Computed values

Q: What does GFN1-xTB (tight binding) give for GeSi$_2$N$_4$ [Pm] (-1.6% [001] uniaxial strain)?
A: The hole mass (harmonic mean over directions) is 1.944 m_e, the energy relative to the unstrained cell is 1.819 meV/atom and the uniaxial stress, positive in tension is -3.013 GPa.

Task: estimate the r²SCAN result for intermetallic Li$_4$Mg$_2$PbSn [R$\bar{3}$m] (+3% [0001] uniaxial strain).
Answer: density of states within about 0.2 eV of the Fermi level 0.210 states/eV per atom, energy relative to the unstrained cell 4.847 meV/atom and uniaxial stress, positive in tension 2.618 GPa

Task: estimate the GGA-PBE result for alpha-gallium phosphate [P3$_1$21].
Answer: volume 13.6 Å³ per atom
Measurements on it find a volume of 12.74 Å³/atom (293 K, diffraction).

Task: estimate the GGA-PBE result for a two-dimensional structure of molybdenum tungsten selenide (Mo$_3$WSe$_8$).
Answer: ionization potential 5.08 eV

Q: What does GGA-PBEsol give for hafnium tin oxide (HfSn$_3$O$_8$) [P2/m]?
A: The calculated band gap is 1.56 eV.

Q: What does GGA-PBE give for scandium indium aluminum nitride (Sc$_2$In$_2$AlN$_5$) [Imm2] (under +6.75% shear between [100] and [010])?
A: The hole mass (harmonic mean over directions) is 0.447 m_e, the energy relative to the unstrained cell is 23.88 meV/atom and the shear stress is 9.750 GPa.

Q: What does LDA give for TaWTe4 [P-6m2] (remark: doubtful: it includes the strain energy of another functional's geometry)?
A: The formation energy is -0.16 eV per atom.

Q: What does GW (G0W0@PBE) give for CsCl-type CsBr [Pm-3m] (+1.2% biaxial strain in the (110) plane)?
A: The calculated smallest direct gap is 6.841 eV.
Experimentally, unstrained CsBr (Pm-3m) has a band gap of 7.3 eV.

Task: estimate the PET-MAD-S 1.6 (machine-learned potential) result for W3Mo2N5 [P-6m2].
Answer: shear modulus (Hill average) 116.5 GPa, Young's modulus (Hill average) 311.2 GPa, elastic constant C11 498.0 GPa, elastic constant C12 195.6 GPa, elastic constant C13 218.7 GPa and elastic constant C33 590.6 GPa

Task: estimate the GGA-PBEsol result for Si$_3$GeSn$_2$ [I$\bar{4}$m2] (at 2 GPa).
Answer: lowest optical phonon at the zone centre (negative if imaginary) 59.27 cm⁻¹

Q: What does GW (G0W0@PBE) give for cubic perovskite lanthanum aluminate (+0.8% [111] uniaxial strain)?
A: The calculated band gap is 4.71 eV.
Experiment gives unstrained LaAlO3 (amorphous) a band gap of 5.6 eV.

Q: What does SevenNet-0 (machine-learned potential) give for orthorhombic lanthanum dititanate [Cmc2$_1$] (under +1.5% shear between [001] and [100])?
A: The energy relative to the unstrained cell is 0.819 meV/atom and the shear stress is 1.336 GPa.

Q: What does GGA-PBEsol give for sillimanite (Al2SiO5) [Pnma] (+3% biaxial strain in the (100) plane)?
A: The mean in-plane stress, positive in tension is 8.591 GPa.

Task: estimate the PET-MAD-S 1.6 (machine-learned potential) result for intermetallic LiCrRu$_2$ [Fm$\bar{3}$m] (ε$_{biax}$ = -1% in the (001) plane).
Answer: energy relative to the unstrained cell 3.292 meV/atom and mean in-plane stress, positive in tension -4.297 GPa

Task: estimate the PET-OMat-S (machine-learned potential) result for hafnium tin oxide (HfSnO$_4$) [Cmmm] (under +1.5% shear between [010] and [001]).
Answer: energy relative to the unstrained cell 0.797 meV/atom and shear stress 1.333 GPa

Q: What does GGA-PBEsol give for SnSiGe$_2$ [Fmm2] (ε$_{biax}$ = +3% in the (001) plane)?
A: The longest distance from Si to its first shell of neighbours is 2.588 Å and the strain normal to the (001) plane is -2.719 %.